Calculated properties

Sr2Zr2V2O11 (space group R32) was studied in r2SCAN meta-GGA, where its calculated density equals 3.94 g/cm3, its E_compound − E_competing phases equals 118 meV per atom and its E_coh per atom equals 6.43 eV/atom.
Within HSE06 hybrid DFT, InGaN2 (space group P3m1) is found to have a calculated Eg^dir of 1.14 eV and a calculated energy gap including spin-orbit interaction of 1.13 eV. Experiment gives In0.5Ga0.5N (alloy, wurtzite, P63mc) a band gap of 1.75 eV (film, 295 K, optical absorption).
Within HSE06+D3, Bi2OSe2 (space group P4/nmm) is found to have a calculated Eg^dir of 1.02 eV, a calculated energy gap including spin-orbit interaction of 0.38 eV, a calculated density of 8.60 g/cm3 and an E_compound − E_competing phases of 37 meV per atom.
Within DFT-LDA, Pt (space group P63/mmc) is found to have a K0 of 307 GPa. Measurements on Pt (fcc, Fm-3m) find a bulk modulus of 278.3 GPa.